Simulation summary

CaMgGe in #62 | r²SCAN+rVV10, averaged at 300 K | direction-averaged hole mass: 0.30 m_0
Si₃Cl₄F₄ in #1 | G0W0 from r²SCAN | computed difference between the direct and fundamental G0W0 band gaps without excitonic effects: 0.04 eV
PtSi₃P₂ in #1 | r²SCAN+rVV10 | net spin moment: 0.00 μB/atom
HgSn2 in I4/mmm | r²SCAN+rVV10 | ρ: 9.20 g cm⁻³ | cohesive energy: 2.41 eV/atom | electronic DOS g(E_F): 0.387 per eV per atom
BaCuP in P213 | r²SCAN+rVV10 | electron effective mass: 0.61 m_0
NaBP₂O₇ in #13 | r²SCAN, of the electrons alone, at long wavelengths | linear birefringence: 0.041 | refractive index n: 1.462
Sc₂N in #164 | DFT (r2SCAN) | cell volume per atom: 16.1 Å^3/atom
rock-salt SrS in Fm-3m | DFT (r2SCAN) | formation energy from the elements: -2.48 eV/atom [measured: formation enthalpy = -110 kcal/mol (298 K)]
SbOCl in #62 | DFT (r2SCAN) | formation energy from the elements: -1.26 eV/atom [measured: SbOCl (monoclinic, P21/c): formation enthalpy = -380 kJ/mol (298 K)]
Na₂MgTiS₄ in #82 | DFT (r2SCAN) | ρ: 2.04 g cm⁻³ | energy relative to competing phases: 63 meV per atom | cohesive energy: 4.03 eV/atom
Zr₂AuH₂ in #139 | r²SCAN, from the optical spectrum | plasma frequency ω_p of the free electrons: 4.45 eV
CoPdAs in #129 | DFT (PBEsol) | intrinsic (phonon-limited) resistivity along the easy transport direction at 300 K: 18.88 μΩ cm | electrical resistivity anisotropy ratio (max/min): 1.49 | Ziman resistivity ρ_e-ph at T = 77 K: 4.08 μΩ cm | phonon-limited TCR at 300 K: 0.35 % per K | electron mean free time in the Drude model at 300 K: 30.6 fs | plasma frequency (PBEsol): 2.75 eV
NiAs-type PtBi in #194 | DFT (r2SCAN) | ρ(300 K): 11.7 μΩ cm
alpha-SnS | hybrid DFT (HSE06) | computed E_g^dir: 1.70 eV [measured: smallest direct gap = 1.28 eV (orthorhombic puckered-layer (Pmcn), 300 K, polarized reflection/transmission)]
2H-CdI₂ in #164 | optB86b-vdW | ρ: 5.66 g cm⁻³ [measured: density = 5.67 g/cm³ (α (C6))]
LaB₆ in #221, wavelength: 1550, thickness: 10 | DFT (r2SCAN) | minimum plasma frequency over polarization directions: 5.54 eV | spectral width of the transparent region above the lowest plasmon frequency: 0.22 eV | reflectance R at λ = 1550 nm: 96 % | plasmonic quality factor −ε_1/ε_2 at 1550 nm: 6.49 | CIE 1976 lightness (L*): 54 | CIE a*: -15
CaZrMoH₆ in #216 | DFT (r2SCAN) | ρ: 4.58 g cm⁻³
Ru₃OsB₈ in #25 | DFT (r2SCAN) | formation energy from the elements: -0.30 eV/atom
α-GaPO₄ | DFT (r2SCAN) | formation energy from the elements: -2.31 eV/atom [measured: formation enthalpy = -1413 kJ/mol (trigonal)]
Tl₂Te in #225 | hybrid DFT (HSE06) | net spin moment: 0.00 μB/atom
Lu₂Cd₃Sn₃ in #69, wavelength: 633, thickness: 10 | DFT (r2SCAN) | b* color value (+ yellow, − blue): 4 | C* (CIE L*C*h): 4 | flat-surface solar absorptance: 29 % | visible light transmittance of a film 10 nm thick: 19 % | hyperbolic window width ΔE: 0.00 eV | absolute reflectance anisotropy between polarizations at 633 nm: 7 points
ZrGeSb in #129 | DFT (r2SCAN) | ρ: 7.46 g cm⁻³ | energy relative to competing phases: -15 meV per atom | cohesive energy: 4.68 eV/atom | electronic DOS g(E_F): 0.32 per eV per atom
Sr₂Ni₅Si₃ in #164 | r²SCAN+rVV10 | spin polarization of the current (negative for minority spin): 0.0 % | rms group velocity of electrons at the Fermi energy: 5.83 10⁵ m/s | smallest principal plasma frequency: 0.29 eV | resistivity scaling figure of merit ρ_0 × λ: 12.0 10⁻¹⁶ Ω m² | ρλ along the best axis: 8.0 10⁻¹⁶ Ω m² | largest principal value of the plasma frequency tensor: 6.24 eV
HfCl₂F₂ in #13 | rev-vdW-DF2 | net spin moment: 0.00 μB/atom
LiBe₂AlS₄ in #82 | DFT (r2SCAN) | ion-clamped dielectric constant (r²SCAN): 4.55
HgF₂ in #113 | r²SCAN+D4 | computed bandgap: 1.46 eV
MnF₄ in #96 | r²SCAN+U | shear elastic modulus: 3 GPa | Young modulus: 6 GPa
CaPt₃Si₂ in #191 | DFT (r2SCAN) | cell volume per atom: 17.0 Å^3/atom
Na₃AuTe₂ in #72 | r²SCAN+rVV10 | pressure coefficient of the mean refractive index: 34.70 10⁻³ per GPa | highest photoelastic stress coefficient: 76.67 per TPa | maximum acousto-optic figure of merit M_2 for longitudinal waves: 119 10⁻¹⁵ s³/kg | max. Brillouin FOM (n⁷p²/ρv): 1312.5 10⁻⁹ m² s/kg
ScZrCd₂ in #221 | r²SCAN, from the Fermi surface | ⟨ω_p⟩: 2.58 eV
D024 TiPt₃ in #194 | DFT (r2SCAN) | spin polarization of the current (negative for minority spin): 0.0 % | smallest principal plasma frequency: 1.37 eV | largest principal value of the plasma frequency tensor: 1.84 eV | resistivity scaling figure of merit ρ_0 × λ: 72.1 10⁻¹⁶ Ω m² | ρλ along the best axis: 50.1 10⁻¹⁶ Ω m² | (ρλ)_max (worst axis): 92.3 10⁻¹⁶ Ω m²
KLiPdAs₂ in #63 | DFT (r2SCAN) | ion-clamped dielectric constant: 13.87